{"compound": "Nb2 O4 V1", "space_group": "P1", "method": "r2SCAN+U", "mean atomic volume [Å^3/atom]": 12.8}
{"compound": "O5 Sc2 Zn2", "space_group": "Pc", "method": "DFT-r2SCAN", "mean atomic volume [Å^3/atom]": 11.7}
{"compound": "Cr1 Mo1 N5 Sc2", "space_group": "P3m1", "method": "DFT-r2SCAN", "mean atomic volume [Å^3/atom]": 10.1}
{"compound": "YCoGa", "space_group": "Pnma", "method": "DFT-r2SCAN", "mean atomic volume [Å^3/atom]": 18.2}
{"compound": "Nb3 Te5", "space_group": "C2/m", "method": "r2SCAN+rVV10", "mean atomic volume [Å^3/atom]": 25.9}
{"compound": "Ge3 In2 Sb2", "space_group": "Pm", "system": "spin-unpolarized", "method": "r2SCAN+rVV10", "mean atomic volume [Å^3/atom]": 29.6}
{"compound": "Cr2 Mg1 Te5 Zr1", "space_group": "Cm", "method": "r2SCAN+rVV10", "mean atomic volume [Å^3/atom]": 26.1}
{"compound": "Fe1 Mn1 Se3 Sn1", "space_group": "R3m", "method": "r2SCAN+rVV10", "mean atomic volume [Å^3/atom]": 25.1}
{"compound": "PdCrSe3", "space_group": "P21/m", "method": "r2SCAN+rVV10", "mean atomic volume [Å^3/atom]": 19.6}
{"compound": "Br7 Ir1 Pt1", "space_group": "C2/c", "method": "r2SCAN+rVV10", "mean atomic volume [Å^3/atom]": 27.2}
{"compound": "Co3 La1 O8 Sr2", "space_group": "Pbcm", "method": "r2SCAN+U", "mean atomic volume [Å^3/atom]": 12.5}
{"compound": "MnFeAl", "space_group": "P4/mmm", "method": "DFT-r2SCAN", "mean atomic volume [Å^3/atom]": 13.2}
{"compound": "Al1 Mn12 Nb3 Sn2 Ti6", "space_group": "P-3m1", "method": "DFT-r2SCAN", "mean atomic volume [Å^3/atom]": 15.6}
{"compound": "In1 Mg1 N1", "space_group": "P-3m1", "method": "DFT-r2SCAN", "mean atomic volume [Å^3/atom]": 16.8}
{"compound": "Al1 N5 Sc4", "space_group": "I4/m", "method": "DFT-r2SCAN", "mean atomic volume [Å^3/atom]": 10.8}
{"compound": "La4 P1 Zn5", "space_group": "P2/m", "method": "DFT-r2SCAN", "mean atomic volume [Å^3/atom]": 24.6}
{"compound": "Ca1 Fe1 In1", "space_group": "P4mm", "method": "DFT-r2SCAN", "mean atomic volume [Å^3/atom]": 23.5}
{"compound": "Gd2 O5 Sr2", "space_group": "R3m", "method": "DFT-r2SCAN", "mean atomic volume [Å^3/atom]": 16.1}
{"compound": "Au3 Bi1 Rb2 Sr2", "space_group": "R-3m", "method": "r2SCAN+rVV10", "mean atomic volume [Å^3/atom]": 31.0}
{"compound": "brownmillerite Sr₂Co₂O₅", "space_group": "Pnma", "method": "r2SCAN+U", "mean atomic volume [Å^3/atom]": 13.3, "lab value": "Sr2Co2O5 (Ima2): volume = 13.36 Å³/atom (diffraction)"}
{"compound": "FeNi3Al4", "space_group": "Im-3m", "method": "DFT-r2SCAN", "mean atomic volume [Å^3/atom]": 11.8}
{"compound": "Mo2 N4 Zr1", "space_group": "Pca2₁", "system": "spin-unpolarized", "method": "DFT-r2SCAN", "mean atomic volume [Å^3/atom]": 11.4}
{"compound": "As2 Ge1 Mg1", "space_group": "Pna2₁", "method": "r2SCAN+rVV10", "mean atomic volume [Å^3/atom]": 24.5}
{"compound": "At4 Cs1 Rb2 Tl1", "space_group": "Pmm2", "method": "r2SCAN+rVV10", "mean atomic volume [Å^3/atom]": 47.5}
{"compound": "F2 Mg1", "space_group": "I-42d", "method": "DFT-r2SCAN", "mean atomic volume [Å^3/atom]": 17.1, "lab value": "F2 Mg1 (P42/mnm): volume = 10.88 Å³/atom (diffraction)"}
{"compound": "Cd1 Cu1 Ir1 Ru1 Sc4", "space_group": "P4/mmm", "method": "r2SCAN+rVV10", "mean atomic volume [Å^3/atom]": 17.6}
{"compound": "Ge1 Ti3", "space_group": "P4₂/n", "system": "spin-unpolarized", "method": "DFT-r2SCAN", "mean atomic volume [Å^3/atom]": 16.7}
{"compound": "CuIn2GeO6", "space_group": "Pnma", "method": "DFT-r2SCAN", "mean atomic volume [Å^3/atom]": 13.0}
{"compound": "YMgRh2IrZn", "space_group": "Cm", "method": "DFT-r2SCAN", "mean atomic volume [Å^3/atom]": 16.7}
{"compound": "In3 La1 O6", "space_group": "Ia-3", "method": "DFT-r2SCAN", "mean atomic volume [Å^3/atom]": 14.4}
{"compound": "Cu5 S4 Y1", "space_group": "P-1", "method": "r2SCAN+rVV10", "mean atomic volume [Å^3/atom]": 16.8}
{"compound": "Al3 Mn4 Ti1", "space_group": "R-3m", "method": "DFT-r2SCAN", "mean atomic volume [Å^3/atom]": 14.2}